Computed values

GW (G0W0@r2SCAN) predicts that CaInI3 (space group Cmcm) has a calculated band gap of 4.56 eV. PBEsol+DMFT gives CoRu3 (space group P4/mmm) a calculated band gap of 0.00 eV. DFT-PBEsol gives Pb3W2N6 (space group No. 139) (on the lattice of Ca3W2N6) a calculated band gap of 0.00 eV. DFT-HSE06 gives LiGaSe2 (space group No. 122) a calculated band gap of 3.16 eV. As measured, LiGaSe2 (I-42d) has a band gap of 3.4 eV (powder, optical band gap). WC predicts that zinc-blende CdSe (space group F-43m) (-1% uniaxial strain along [110]) has a calculated band gap of 0.42 eV. When unstrained CdSe (zincblende, F-43m) is measured, the band gap is 1.7 eV (300 K). RS-DDH predicts that Sr2GeO4 (space group I4/mmm) has a calculated band gap of 5.31 eV. TM gives Si3Ge3N8 (space group No. 166) a calculated band gap of 2.81 eV. DFT-HSE06 predicts that InGa2Al2Sb5 (space group I-4m2) has a calculated band gap of 1.00 eV. r2SCAN+D3(BJ)-ATM gives BaRu2Sn (space group R-3m) a calculated band gap of 0.00 eV. DFT-HSE06 gives MgZn2S3 (space group Cmc21) a calculated band gap of 3.73 eV. DFT-HSE06 predicts that Ga3AlP2As2 (space group No. 25) (at 1 GPa) has a calculated band gap of 1.86 eV. DFT-r2SCAN gives ZnCd3S2Se2 (space group R3m) (remark: doubtful: the gap is so narrow that the bands may be crossed or inverted) a calculated band gap of 0.05 eV. DFT-HSE06 gives PdCd (space group Pmma) a calculated band gap of 0.00 eV. r2SCANh gives CdZn3O4 (space group No. 115) (-0.5% uniaxial strain along [001]) a calculated band gap of 1.50 eV. Experimentally, CdZn3O4 (alloy, P63mc) has a band gap of 2.46 eV (film, near-band-edge luminescence). r2SCAN0+SOC predicts that BaSrZnWO6 (space group F-43m) has a calculated band gap of 5.53 eV. In experiments on BaSrZnWO6 (Fm-3m), the band gap is 3.5 eV (powder, 295 K, diffuse reflectance). CAM-B3LYP gives α-NaAlO2 a calculated band gap of 10.24 eV. SOGGA predicts that LiSnAs (space group No. 166) (-3% biaxial strain in the (10-10) plane) has a calculated band gap of 0.00 eV. DFT-r2SCAN predicts that SnSb2Te4 (space group No. 166) (-1.5% uniaxial strain along [1-100], other dimensions held) has a calculated band gap of 0.34 eV. DFT-HSE06 predicts that In3GaN4 (space group I-42m) has a calculated band gap of 0.93 eV. r2SCANh gives MgV2O6 (space group C2/m) a calculated band gap of 3.95 eV. HSE12 predicts that Ga3P2As (space group P-4m2) has a calculated band gap of 2.24 eV. DFT-HSE06 predicts that Hf2NbInC (space group No. 123) has a calculated band gap of 0.00 eV. DFT-PBEsol predicts that Ba5Te3SSe (space group No. 8) has a calculated band gap of 1.46 eV. GW (G0W0@HSE06) predicts that Sr2Hf3O8 (space group No. 12) (at 1.5 GPa) has a calculated band gap of 6.67 eV.